Computed values

hydrogen sulfide (space group P4_2nm)
functional: rev-vdW-DF2
atomic volume: 14.5 Å3/atom
expt.: H2S (P42): volume = 15.50 Å³/atom (diffraction)